1. CuFeC2O6 (space group R-3), -1.5% biaxial strain in the (0001) plane: CHGNet 0.3.0 (machine-learned potential) volume 9.8 Å³/atom
2. B2 AuMg: DFT-PBEsol volume 17.3 Å³/atom; vs measured: volume 17.48 Å³/atom (diffraction)
3. orthorhombic PtGe, +2% uniaxial strain along [010]: DFT-PBEsol volume 16.5 Å³/atom; vs measured: unstrained PtGe (Pnma): volume 16.14 Å³/atom (diffraction)
4. tetragonal HfZrO4 (space group P-4m2): DFT-PBEsol volume 11.0 Å³/atom
5. monoclinic CoCuAl5 (space group Cm), +2.4% uniaxial strain along [010]: DFT-PBEsol volume 14.3 Å³/atom
6. trigonal In2GaSb3 (space group P3m1): RPBE volume 36.0 Å³/atom
7. orthorhombic InGa2P3 (space group Imm2): GFN1-xTB (tight binding) volume 23.4 Å³/atom
8. monoclinic SnGeSi6 (space group Pm), +1.5% uniaxial strain along [010]: DFT-PBEsol volume 22.1 Å³/atom
9. tetragonal In5P3As2 (space group I-4m2): PET-MAD-S 1.6 (machine-learned potential) volume 26.8 Å³/atom
10. cubic Laves phase ThIr2: DFT (r2SCAN) volume 18.8 Å³/atom; vs measured: volume 18.73 Å³/atom (diffraction)
11. CuAl7 (space group C2/m), at 6 GPa: EAM (force field) volume 14.2 Å³/atom
12. rhombohedral Bi2ScFeO6 (space group R3): DFT-PBEsol volume 12.9 Å³/atom